{"formula": "Ga₂ZnTa", "sg": "P4/mmm", "xc": "BEEF-vdW", "DOS near EF (about ±0.2 eV) [states/eV per atom]": 0.520}
{"formula": "PtFe₃", "sg": "P2/m", "xc": "r²SCAN", "DOS near EF (about ±0.2 eV) [states/eV per atom]": 0.580, "mean Fermi speed [10⁵ m/s]": 4.511, "spin polarization around the Fermi energy [%]": -55.09, "largest single-site spin moment (m_max) [Bohr magnetons]": 2.975, "observed": "PtFe3 (Pm-3m): ordered moment 2.7 μB (for Fe)"}
{"formula": "Cu₅Mo", "sg": "P6̄2m", "xc": "HISS", "DOS near EF (about ±0.2 eV) [states/eV per atom]": 0.391}
{"formula": "Bi₃Se₄", "sg": "R3̄m", "case": "biaxial ε∥ = -2%, (0001) plane", "xc": "LDA", "DOS near EF (about ±0.2 eV) [states/eV per atom]": 0.489, "strain energy per atom [meV per atom]": 4.914, "average in-plane normal stress (+ tensile, − compressive) [GPa]": -1.300}
{"formula": "RuCrV₂N₄", "sg": "P3m1", "case": "-3.6% uniaxial deformation along [11̄00]", "xc": "r²SCAN", "DOS near EF (about ±0.2 eV) [states/eV per atom]": 0.572, "strain energy per atom [meV per atom]": 18.32, "σ_uniaxial (tensile > 0) [GPa]": -18.68}
{"formula": "Cu₂Nb", "sg": "Immm", "xc": "PBEsol", "DOS near EF (about ±0.2 eV) [states/eV per atom]": 0.500, "mean Fermi speed [10⁵ m/s]": 4.004}
{"formula": "Mn2Au3", "sg": "I4/mmm", "case": "+3% biaxial strain in the (001) plane, other dimensions held", "xc": "LDA", "DOS near EF (about ±0.2 eV) [states/eV per atom]": 0.479, "spin polarization around the Fermi energy [%]": -30.29, "largest single-site spin moment (m_max) [Bohr magnetons]": 3.668, "strain energy per atom [meV per atom]": 26.43, "average in-plane normal stress (+ tensile, − compressive) [GPa]": 8.563}
{"formula": "Ga₇Pd₂Sc", "sg": "I4/mmm", "xc": "PBEsol", "DOS near EF (about ±0.2 eV) [states/eV per atom]": 0.273}